First-principles data

Sr2Mg3S5 (space group C2/m) / DFT (r2SCAN) / enthalpy of formation -1.92 eV per atom
Y2Si (space group Pnma), NSP calculation / DFT (r2SCAN) / enthalpy of formation -0.59 eV per atom
Fe3GaRh2O9 (space group R-3c) / r2SCAN+U / enthalpy of formation -1.48 eV per atom
vanadium phosphide (space group P6_3/mmc) / r2SCAN+rVV10 / enthalpy of formation -0.79 eV per atom
InTiF4 (space group Cmcm) / r2SCAN+U / enthalpy of formation -3.05 eV per atom
ScF3 (space group P6322) / DFT (r2SCAN) / enthalpy of formation -4.24 eV per atom; vs measured: ScF3 (Pm-3m): formation enthalpy = -1629.2 kJ/mol (298 K)
SrCu3O4 (space group Pmmm) / r2SCAN+U / enthalpy of formation -1.35 eV per atom
Ba3MoOSe4 (space group P4/mmm) / DFT (r2SCAN) / enthalpy of formation -1.88 eV per atom
Ca3Hf2O7 (space group Cmc21) / DFT (r2SCAN) / enthalpy of formation -3.56 eV per atom
TiCF7 (space group P1) / r2SCAN+U+rVV10 / enthalpy of formation -2.80 eV per atom
YNbF6 (space group P42/mcm) / DFT (r2SCAN) / enthalpy of formation -3.68 eV per atom
KBa4B3N6 (space group Im-3m) / DFT (r2SCAN) / enthalpy of formation -1.15 eV per atom
Cr2Cu5Ga3 (space group R3m) / DFT (r2SCAN) / enthalpy of formation -0.01 eV per atom
SrSc2O2 (space group I4/mmm) / DFT (r2SCAN) / enthalpy of formation -2.47 eV per atom
Sc3B4C (space group C2/m) / DFT (r2SCAN) / enthalpy of formation -0.80 eV per atom
MgNpTiO6 (space group P4_2nm) / DFT (r2SCAN) / enthalpy of formation -3.12 eV per atom
Bi2O(SO4) (space group C2/m) / r2SCAN+rVV10 / enthalpy of formation -1.18 eV per atom
La2MnAlSi2 (space group P-3m1) / DFT (r2SCAN) / enthalpy of formation -0.61 eV per atom
Zn3As2 (space group Cmcm), no spin / r2SCAN+rVV10 / enthalpy of formation -0.15 eV per atom; vs measured: Zn3As2 (I41/acd): formation enthalpy = -136.4 kJ/mol (emf of a molten-salt cell)
NaNi4O8 (space group C2/m) / DFT (r2SCAN) / enthalpy of formation -1.08 eV per atom
ScAg2Ga (space group Fm-3m) / r2SCAN+rVV10 / enthalpy of formation -0.30 eV per atom
Sc3InN4 (space group Amm2) / DFT (r2SCAN) / enthalpy of formation -1.49 eV per atom
PoTeSe (space group P-3m1) / rev-vdW-DF2 / enthalpy of formation -0.05 eV per atom
Ga2WN4 (space group R-3) / r2SCAN+rVV10 / enthalpy of formation -0.51 eV per atom
In2IrO5 (space group R-3m) / DFT (r2SCAN) / enthalpy of formation -1.23 eV per atom
In2SnSe (space group R3m) / r2SCAN+rVV10 / enthalpy of formation -0.20 eV per atom
Zn3TeO6 (space group Pna21) / DFT (r2SCAN) / enthalpy of formation -1.46 eV per atom
ZnSi2O5 (space group P2_1/c) / r2SCAN+rVV10 / enthalpy of formation -2.70 eV per atom
Mg3GePo4 (space group Pm-3m) / DFT (r2SCAN) / enthalpy of formation -0.49 eV per atom
Mg5CdO6 (space group C2/m) / DFT (r2SCAN) / enthalpy of formation -2.63 eV per atom
La2PdIrO6 (space group C2/m) / DFT (r2SCAN) / enthalpy of formation -2.23 eV per atom
AlTiNS2 (space group P3m1) / r2SCAN+rVV10 / enthalpy of formation -1.38 eV per atom